| crystal | space group | observed | functional | result |
|---|---|---|---|---|
| NaSbSr | P4/nmm, no. 129 | - | r²SCAN | net magnetic moment 0.00 μB/atom |
| ZrBr (zirconium monobromide) | R-3m, no. 166 | volume = 24.86 Å³/atom (diffraction) | rev-vdW-DF2 | volume 24.9 Å³/atom |